We ran optB88-vdW on hexagonal boron nitride (BN) (space group P6̄m2) and found that its V/N is 6 Å^3/atom. In the lab, BN (F-43m) shows a volume of 5.91 Å³/atom (diffraction).
When rhombohedral Cs₄GaVCl₁₂ (space group R3̄m) is calculated with SevenNet-0 (machine-learned potential), the V/N is 33 Å^3/atom.
When monoclinic SnCd₃Se₂Te₂ (space group C2/m) (+2% biaxial strain in the (001) plane) is calculated with DFT-PBEsol, the V/N is 26 Å^3/atom.
When greenockite (cadmium sulphide) (-2.4% uniaxial strain along [0001]) is calculated with DFT-PBEsol, the V/N is 25 Å^3/atom. In experiments on unstrained CdS (P63mc), the volume is 25.12 Å³/atom (diffraction).